AlB2-type vanadium diboride
functional: r2SCAN+D3
formation energy: -0.80 eV/atom
measured: formation enthalpy = -212 kJ/mol (at 298 K, by solute-solvent drop calorimetry)

zinc blende magnesium sulphide
functional: r2SCANh
calculated least direct gap: 4.73 eV

Re4Si7 in Cm
functional: B3LYP
volume: 14.1 Å³/atom

lacunar spinel AlV4S8 in F-43m, on the HSE06 structure
functional: r2SCAN with independent particles and HSE06's gap, where absorption reaches 1 per μm
calculated optical gap: 1.39 eV

rhombohedral antimony(III) telluride
functional: HSE06+D3
volume: 30.4 Å³/atom
measured: volume = 31.24 Å³/atom (diffraction)

α-MoO3 in Pnma, on the r2SCAN+rVV10 structure
functional: RPA
cohesive energy: 5.31 eV per atom
measured: cohesive energy = 5.5367 eV per atom (rhombic, 0 K)

Cs2Cd3Te4 in Ibam
functional: PBE+D3
calculated band gap: 1.67 eV
measured: band gap = 2.45 eV (single crystal, direct, undoped)

perovskite YTiO3
functional: r2SCAN0
calculated band gap: 3.38 eV
measured: band gap = 1.0 eV (Mott gap, approximate)